Computed values

| formula | symmetry | theory | remark | magnetic moment [μB/atom] | expt. |
|---|---|---|---|---|---|
| Mg₃Zr₅ | I4/mmm, tetragonal | r²SCAN | - | 0.0 | - |
| As₂CaMn₂ | I4/mmm, tetragonal | r2SCAN+rVV10 | - | 0.0 | - |
| GeMgMn | P4/nmm, tetragonal | r2SCAN+rVV10 | - | 0.0 | - |
| CaN₃SnY | P3m1, trigonal | r²SCAN | - | 0.0 | - |
| collinsite (Ca₂Mg(PO₄)₂·2H₂O) | - | HSE06 | - | 0.0 | - |
| Hf₄LaO₁₂Ta | Imm2, orthorhombic | PBE | - | 0.0 | - |
| KO₂Pt | P2/m, monoclinic | r²SCAN | - | 0.0 | - |
| Ga₃Ir | P4₂/mnm, tetragonal | r²SCAN | - | 0.0 | - |
| Ir₃Sn₄Sr | P4/mmm, tetragonal | r²SCAN | - | 0.0 | - |
| Br₅MnTl₃ | C2/c, monoclinic | r2SCAN+rVV10 | - | 0.0 | - |
| CrVO3 | C2/c | PBE | - | 1.0 | - |
| Au₂Hf₂Ru | I4/mmm, tetragonal | r²SCAN | - | 0.1 | - |
| Li3CoFe3O8 | P1 | r2SCAN+U | - | 0.0 | - |
| Cu₂O₅S | Fddd, orthorhombic | r2SCANh | - | 0.0 | CuS0.5O2.5 (alloy, C2/m): saturation moment per atom 0.0575 μB (along b, 1.5 K, neutron diffraction) |
| Ba₃Fe₃La₂O₁₂ | P1, triclinic | r2SCAN+U | the magnetic order is undecided | 0.3 | - |
| BePt | Pm3̄m, cubic | r²SCAN | - | 0.0 | - |
| Al₂PtTi | Cmcm, orthorhombic | r²SCAN | - | 0.0 | - |
| NaMnTiCl7 | R3 | PBE | - | 0.0 | - |
| La2AuP2O | C2/m | r2SCAN+rVV10 | - | 0.0 | - |
| NaSr4B3N6 | Im-3m | r²SCAN | - | 0.0 | - |
| AgAs₂Cs₂K₃ | C222₁, orthorhombic | r2SCAN+rVV10 | - | 0.0 | - |
| Li₁₁Ni₅O₁₆ | Cm, monoclinic | r2SCAN+U | the magnetic order is undecided | 0.0 | - |
| IrO₆Os₂ | P2₁/c, monoclinic | r²SCAN | - | 0.0 | - |
| Eu₂LiO₆Sb | R3, rhombohedral | r²SCAN | - | 1.2 | - |
| Co2S | Fm-3m | PBE | - | 0.1 | - |
| ErNaO₂ | R3̄m, rhombohedral | r²SCAN | 4f moments left out | 0.0 | - |
| DyRbTe₃Zn | Cmcm, orthorhombic | PBE | 4f moments left out | 0.0 | - |
| B₄LaLuOs₄ | F222, orthorhombic | r²SCAN | - | 0.0 | - |
| NaCrB2O5 | P-1 | r2SCAN+U | - | 0.0 | - |
| ordered Ba₀.₂Sr₀.₈S | R3̄m, rhombohedral | r2SCANh | - | 0.0 | - |
| BiRbS₄Zr | Pnma, orthorhombic | r2SCAN+rVV10 | - | 0.0 | - |
| CaCo3O6 | P-6 | r2SCAN+U | - | 0.0 | - |